When L10 iron platinum (P4/mmm, No. 123) (+0.8% equibiaxial strain in (001)) is calculated with GGA-PBE, the density of states N(E) averaged over approximately EF ± 0.2 eV is 0.689 states/eV per atom, the mean carrier speed at the Fermi energy is 4.763 10⁵ m/s, the spin polarization ratio near the Fermi energy is -44.11 %, the maximum local spin moment is 2.957 μ_B, the strain-induced change in total energy is 1.812 meV per atom and the average in-plane stress (σxx + σyy)/2 (tensile > 0) is 2.195 GPa. Measurements on FePt (P4/mmm) find an ordered moment of 2.8 μB (for Fe, by neutron diffraction, on a bulk sample). When intermetallic Ru2FePb (Fm-3m, No. 225) is calculated with GGA-PBEsol, the maximum local spin moment is 3.139 μ_B, the Voigt-Reuss-Hill Poisson ratio ν_VRH is 0.339, the longitudinal sound velocity vl (polycrystalline) is 4.930 km s⁻¹, the speed of sound (shear waves, polycrystal) is 2.433 km s⁻¹ and the elastic Debye temperature θD is 328.3 K. We ran GGA-PBE on Ge2 Hf1 O8 Zr1 (C222, No. 21) (remark: doubtful) and found that its hole effective mass (harmonic mean over directions) is 5.001 m₀. When a sheet of Sn2SSe3 is calculated with MS2 (remark: doubtful), the ionization potential (IP) is 6.14 eV. We ran HSE06@PBE on WMoS4 (tungsten molybdenum sulfide) (Pmma, No. 51) and found that its calculated energy band gap is 1.40 eV. As measured, WMoS4 (alloy, P63/mmc) has a band gap of 1.4 eV (photoluminescence at ambient conditions). When intermetallic FeRhNi2 (Fm-3m, No. 225) (at the lattice parameters of FeCoNi2) is calculated with LDA, the density of states N(E) averaged over approximately EF ± 0.2 eV is 1.594 states/eV per atom, the mean carrier speed at the Fermi energy is 2.235 10⁵ m/s, the spin polarization ratio near the Fermi energy is 9.93 % and the maximum local spin moment is 2.257 μ_B. When CsCl-type AlRu is calculated with r²SCAN, the density of states N(E) averaged over approximately EF ± 0.2 eV is 0.759 states/eV per atom and the mean carrier speed at the Fermi energy is 5.794 10⁵ m/s. When BaSrZr2O6 (barium strontium zirconium oxide) (P4/mmm, No. 123) (+1% equibiaxial strain in (001)) is calculated with GGA-PBEsol, the electron band mass is 0.49 m₀. We ran PET-MAD-S 1.6 (machine-learned potential) on Ge1 Pb2 Sn1 (R3m, No. 160) and found that its V/N is 35.4 Å3/atom. When C8 Si7 Zr1 (P3m1, No. 156) is calculated with PBE0@PBE, the calculated lowest direct band-gap energy E_dir is 2.501 eV. When Al1 In1 P1 Sb1 (P3m1, No. 156) (+2.25% equibiaxial strain in (11-20)) is calculated with GGA-PBEsol, the calculated energy band gap is 0.00 eV. When 3C-carborundum (+3% equibiaxial strain in (111)) is calculated with PET-OMAD-S (machine-learned potential), the V/N is 10.9 Å3/atom. When unstrained SiC (F-43m) is measured, the volume is 10.35 Å³/atom (diffraction). When CdHgTe2 (cadmium mercury telluride) (P3m1, No. 156) (+0.5% equibiaxial strain in (0001)) is calculated with GGA-PBEsol (remark: without LO-TO splitting), the highest phonon wavenumber at q = 0 (without LO–TO splitting) is 142 1/cm. We ran GGA-PBEsol on InGa3AlP5 (indium gallium aluminum phosphide) (R3m, No. 160) (+2.25% equibiaxial strain in (0001)) and found that its calculated lowest direct band-gap energy E_dir is 0.958 eV. When germanium(IV) selenide (Fdd2, No. 43) is calculated with SevenNet-0 (machine-learned potential) (remark: doubtful: it relaxed to a cell whose proportions differ from the given one's by over 8%), the V/N is 35.9 Å3/atom. We ran r2SCAN+D3(BJ) on intermetallic Au5Sn (R32, No. 155) (remark: doubtful: it includes the strain energy of another functional's geometry) and found that its ΔHf is -0.02 eV/atom. Experimentally, it has a formation enthalpy of -34.8 kJ/mol (ζ′, hcp). We ran LDA on Ba2CuWO6 (barium copper tungsten oxide) (Fm-3m, No. 225) (shear strain of +1.2% between the [110] and [001] directions) and found that its magnetic moment is 0.00 μ_B/atom. We ran GGA-PBE on orthorhombic ZnGeN2 (Pna21) (+2.4% biaxial strain in the (010) plane, other dimensions held) and found that its hole effective mass (harmonic mean over directions) is 0.408 m₀, its strain-induced change in total energy is 15.45 meV per atom and its average in-plane stress (σxx + σyy)/2 (tensile > 0) is 8.541 GPa. We ran GGA-PBE on Ga3AlP4 (gallium aluminum phosphide) (R3m, No. 160) (under biaxial strain of +2.4% in the (0001) plane, other dimensions fixed) and found that its hole effective mass (harmonic mean over directions) is 0.235 m₀, its strain-induced change in total energy is 13.61 meV per atom and its average in-plane stress (σxx + σyy)/2 (tensile > 0) is 4.255 GPa. We ran PBE+D3(BJ) on HfPtSe4 (hafnium platinum selenide) (C2/m, No. 12) (+1.2% equibiaxial strain in (100)) (remark: doubtful) and found that its density of states N(E) averaged over approximately EF ± 0.2 eV is 0.132 states/eV per atom. We ran GGA-PBEsol on a 2D slab of Sb3 Sc1 Se2 Te4 (uniaxially strained in-plane by +4.8%, normal to a shortest lattice vector, remaining dimensions unchanged) and found that its calculated lowest direct band-gap energy E_dir is 0.779 eV. We ran RPBE on Pt2GeSi (Pmc21) (remark: doubtful: it includes the strain energy of another functional's geometry) and found that its ΔHf is -0.50 eV/atom. When Sn2HfS6 (tin hafnium sulfide) (P-3m1, No. 164) (under biaxial strain of -3% in the (0001) plane, other dimensions fixed) is calculated with HSE06@PBE, the calculated energy band gap is 1.75 eV. When intermetallic PdPtNi6 (P4/mmm, No. 123) (shear strain of +3.38% between the [001] and [110] directions) is calculated with GGA-PBEsol, the magnetic moment is 0.61 μ_B/atom. We ran rSCAN on O7 Sc1 Si2 Y1 (C2, No. 5) (remark: doubtful) and found that its hole effective mass (harmonic mean over directions) is 2.346 m₀. When CsLaO2 (cesium lanthanum oxide) (P4mm, No. 99) is calculated with LDA, the ΔHf is -2.56 eV/atom. When a sheet of ZrSnSe4 is calculated with optB88-vdW, the density of states N(E) averaged over approximately EF ± 0.2 eV is 0.232 states/eV per atom. When LaYHf2O7 (lanthanum yttrium hafnium oxide) (Imma, No. 74) is calculated with GGA-PBEsol, the lattice constant a is 7.448 Å, the length of lattice vector b is 7.450 Å, the c lattice constant is 10.55 Å, the ρ is 7.904 g/cm3, the mean NN distance is 2.118 Å and the shortest O nearest-neighbour distance is 2.061 Å. We ran HSE06@PBE on cubic perovskite lead metastannate (Pm-3m, No. 221) (at p = 6 GPa) and found that its calculated energy band gap is 3.45 eV. Measurements on PbSnO3 (Fd-3m) at ambient pressure find a band gap of 2.8 eV (powder, UV-vis diffuse reflectance). We ran GGA-PBE on O3-NaScO2 (ε_[0001] = +2.4%, uniaxial) and found that its V/N is 12.3 Å3/atom. As measured, unstrained NaScO2 (R-3m) has a volume of 11.77 Å³/atom (diffraction). When Ge1 Si6 Sn1 (R3m, No. 160) is calculated with r²SCAN, the lowest zone-center optical phonon frequency (negative if imaginary) is 96.35 1/cm. When ScInN2 (scandium indium nitride) (P4/nmm, No. 129) is calculated with PET-MAD-S 1.6 (machine-learned potential), the lowest zone-center optical phonon frequency (negative if imaginary) is 118.2 1/cm.